[PBE] BiScF6 (Fm-3m): V/N = 20 Å^3/atom
[PBE] Cs2MgPb4 (P21), no spin: V/N = 49 Å^3/atom
[r2SCAN] YHg (Pm-3m), no spin: V/N = 25 Å^3/atom; vs experiment: YHg (Pm-3m): volume = 24.96 Å³/atom (diffraction)
[r2SCAN+rVV10] PtIn6Ga2O8 (Fm-3m): V/N = 15 Å^3/atom
[PBE] LiBa2InO4 (Fddd): V/N = 18 Å^3/atom
[r2SCAN] Li2Ba2Ir2O9 (P-3m1): V/N = 13 Å^3/atom
[r2SCAN+D4] N4H9I3 (R3m): V/N = 16 Å^3/atom
[r2SCAN] Mn2Ni2Al (I4/mmm): V/N = 12 Å^3/atom
[r2SCAN+U] BeMnAlO4 (P2_1/c): V/N = 9 Å^3/atom
[r2SCAN+U] CoRuO4 (I4_1md): V/N = 10 Å^3/atom
[r2SCAN+U] La2Co2O5 (Ima2): V/N = 14 Å^3/atom
[r2SCAN] LaPd2Al2 (I4/mmm): V/N = 20 Å^3/atom
[PBE] K2ZnO2 (Ibam): V/N = 18 Å^3/atom
[r2SCAN] Co6H (C2/m): V/N = 10 Å^3/atom
[r2SCAN] RbHS (P4/nmm): V/N = 24 Å^3/atom
[r2SCAN] Rb8Gd2O7 (P2_1/c): V/N = 25 Å^3/atom